Computed values

## WCrB₂ [Amm2]
HSE06 hybrid DFT results
N(E) within ~0.2 eV of E_F: 0.354 states/eV per atom
average Fermi velocity: 5.920 10⁵ m/s

## ZrTi₂S₂Se₄ [P3m1]
r²SCAN+D3(BJ) results
N(E) within ~0.2 eV of E_F: 0.130 states/eV per atom

## TiRh₂NiB [P4/mmm]
HSE06 hybrid DFT results
N(E) within ~0.2 eV of E_F: 0.149 states/eV per atom
DOS spin polarization near E_F: 78.05 %
Voigt–Reuss–Hill shear modulus: 77.97 GPa
Young's modulus E in the Hill approximation: 207.3 GPa
single-crystal elastic constant C11: 333.8 GPa
single-crystal elastic constant C12: 160.4 GPa

## iron monoboride [Cmcm], +1.2% biaxial strain in the (001) plane
DFT (PBEsol) results
N(E) within ~0.2 eV of E_F: 0.786 states/eV per atom
average Fermi velocity: 2.652 10⁵ m/s
DOS spin polarization near E_F: -48.43 %
highest spin magnetic moment among all atomic sites: 1.263 μ_B
energy difference ΔE with respect to the unstrained lattice: 2.461 meV/atom
mean in-plane normal stress in the tension-positive convention: 4.023 GPa
experiment: unstrained FeB (Pnma): ordered moment = 1.1 μB (for Fe, 4 K, magnetisation)